First-principles data

Calculations on Zn2CaN2 (P-3m1) with OFR2 yield an a-axis lattice constant of 3.429 angstrom and a unit-cell parameter c of 5.946 angstrom. In experiments on Zn2CaN2 (P-3m1), a = 3.464, c = 6.01 Å (powder X-ray diffraction).

Calculations on Rb2ZrF6 (P-3m1) with r²SCAN+D3 yield an a-axis lattice constant of 6.087 angstrom and a unit-cell parameter c of 4.728 angstrom. Experiment gives it a = 6.16, c = 4.82 Å (X-ray diffraction).

With PBE, we obtain for spinel zinc chromite an a-axis lattice constant of 8.386 angstrom. As measured, ZnCr2O4 (Fd-3m) has a = 8.321 Å (spinel).

Calculations on 3R-cuprous aluminate with PBEsol yield an a-axis lattice constant of 2.850 angstrom and a unit-cell parameter c of 16.903 angstrom. Experiment gives CuAlO2 (R-3m) a = 2.856, c = 16.94 Å (295 K, powder X-ray diffraction).

Calculations on lithium cesium sulfate (Pnma) with vdW-DF2 yield an a-axis lattice constant of 8.827 angstrom, a cell length b of 5.536 angstrom and a unit-cell parameter c of 9.691 angstrom. As measured, it has a = 8.809, b = 5.449, c = 9.444 Å (diffraction, on the paper's own axes).

Calculations on jacobsite (Mn ferrite) with r2SCAN yield an a-axis lattice constant of 8.456 angstrom. When it is measured, a = 8.5 Å (spinel, bulk).

Calculations on layered LiCoO2 (R-3m) with HSE06 yield an a-axis lattice constant of 2.796 angstrom and a unit-cell parameter c of 14.003 angstrom. Measurements on LiCoO2 (R-3m) find a = 2.814, c = 14.052 Å (α-NaFeO2 type).

With LDA, we obtain for YAG (yttrium aluminum garnet) (Ia-3d) an a-axis lattice constant of 11.879 angstrom. In experiments on it, a = 12.01 Å (garnet, 298 K).